Calculated properties

Heusler LiPd2Ge by r²SCAN+rVV10 => lattice constant a 6.001 Å; vs observed: a = 6.008 Å (Heusler L21, 300 K, powder XRD)
rhombohedral NaInO2 (space group R-3m) by r²SCAN+D3 => lattice constant a 3.229 Å, lattice constant c 16.192 Å; vs observed: a = 3.235 Å (rhombohedral delafossite, hexagonal setting)
orthorhombic Cu3SbSe3 (space group Pnma) by vdW-DF-cx => lattice constant a 7.981 Å, lattice constant b 10.528 Å, lattice constant c 6.707 Å; vs observed: a = 7.987, b = 10.614, c = 6.837 Å (diffraction, on the paper's own axes)
double perovskite Sr2YTaO6 by GGA-PBEsol => lattice constant a 5.771 Å, lattice constant b 5.862 Å, lattice constant c 10.011 Å, cell angle β 124.99 degrees
tetragonal CeC2 (space group I4/mmm) by B3LYP => lattice constant a 3.944 Å, lattice constant c 6.512 Å; vs observed: a = 3.881, c = 6.487 Å (C11_a)
tetragonal Ru2Ge3 by RPBE => lattice constant a 5.813 Å, lattice constant c 9.407 Å; vs observed: a = 5.67, c = 9.184 Å (diffraction)
cubic EuTiO3 (space group Pm-3m) by vdW-DF2 => lattice constant a 3.988 Å; vs observed: a = 3.905 Å (cubic perovskite)
orthorhombic Ba2BiInSe5 (space group Cmc21) by BEEF-vdW => lattice constant a 4.394 Å, lattice constant b 19.596 Å, lattice constant c 13.473 Å; vs observed: a = 4.328, b = 19.117, c = 13.181 Å (293 K, diffraction, on the paper's own axes)
pyrite-type MnTe2 (space group Pa-3) by GGA-PBE => lattice constant a 6.619 Å; vs observed: a = 6.953 Å (C2)
rock-salt LaSb (space group Fm-3m) by GGA-PBE => lattice constant a 6.549 Å; vs observed: a = 6.501 Å (diffraction)
skutterudite CoAs3 by vdW-DF-cx => lattice constant a 8.171 Å; vs observed: a = 8.204 Å
wurtzite MgTe (space group P63mc) by GGA-PBEsol => lattice constant a 4.576 Å, lattice constant c 7.399 Å; vs observed: a = 4.54, c = 7.395 Å
siderite (FeCO3) by DFT-LDA => lattice constant a 4.621 Å, lattice constant c 14.424 Å; vs observed: a = 4.68, c = 15.36 Å
monoclinic Tl2Te3 (space group Cc) by RPBE (remark: it relaxed far from the starting structure) => lattice constant a 12.621 Å, lattice constant b 7.136 Å, lattice constant c 10.813 Å, cell angle β 120.57 degrees
monoclinic GaCl3 (space group C2/m) by BLYP (remark: it relaxed far from the starting structure) => lattice constant a 18.972 Å, lattice constant b 12.711 Å, lattice constant c 11.609 Å, cell angle β 131.49 degrees
chalcanthite (CuSO4·5H2O) by B3LYP => lattice constant a 6.006 Å, lattice constant b 6.103 Å, lattice constant c 11.216 Å, cell angle α 78.06 degrees, cell angle β 82.17 degrees, cell angle γ 73.40 degrees; vs observed: a = 5.968, b = 6.096, c = 10.637 Å (single crystal, 100 K, single-crystal X-ray diffraction, on the paper's own axes)